Calculated properties

In the lab, TlCo2Se2 (I4/mmm) shows a volume of 19.73 Å³/atom (diffraction). r2SCAN predicts that ThCr2Si2-type TlCo2Se2 (I4/mmm) has an atomic volume of 21.0 Å³ per atom.